DFT results

At the PET-OMAD-S (machine-learned potential) level, cubic BAs shows a compression modulus of 134 GPa. When it is measured, the bulk modulus is 148 GPa (zinc blende).
At the GGA-PBEsol level, HfWO4 (space group #65) shows a compression modulus of 254 GPa.
According to PET-OMat-S (machine-learned potential), Co4Al3Fe (space group #229) has a compression modulus of 176 GPa.
At the SevenNet-l3i5+D3(BJ) (machine-learned potential) level, Sc8AlGaN10 (space group R-3m) shows a compression modulus of 210 GPa.
According to PET-MAD-S 1.6 (machine-learned potential), Ga2AlP2As (space group P3m1) has a compression modulus of 74 GPa.
At the MACE-MPA-0 (machine-learned potential) level, TaNb3O8 (space group #65) shows a compression modulus of 239 GPa.
At the PET-OMAD-S (machine-learned potential) level, InGa3PBi3 (space group #160) shows a compression modulus of 45 GPa.
At the DFT-LDA level, ZnO (space group F-43m) shows a compression modulus of 161 GPa. Experiment gives ZnO (wurtzite, P63mc) a bulk modulus of 144 GPa (Voigt average from measured single-crystal stiffnesses).
According to r²SCAN, Ge3C (space group #115) has a compression modulus of 105 GPa.
According to GGA-PBEsol, cubic perovskite KMnF3 (space group #221) has a compression modulus of 72 GPa. In the lab, it shows a bulk modulus of 64.89 GPa (perovskite, single crystal, 298 K, adiabatic, ultrasonic pulse).
At the MACE-MPA-0 (machine-learned potential) level, YSc3In2P5N (space group #12) shows a compression modulus of 82 GPa.
At the GGA-PBEsol level, IrNiGeSi (space group #25) shows a compression modulus of 202 GPa.